CsCl-type RuGa / AM05 / ΔH_f -0.32 eV atom⁻¹; vs experiment: formation enthalpy -70.8 kJ/mol, or -0.367 eV per atom (give or take 0.024, by direct synthesis calorimetry)
beta-sodium ferrite / HSE06 / ΔH_f -1.80 eV atom⁻¹; vs experiment: formation enthalpy -698.3 kJ/mol (orthorhombic, 298 K)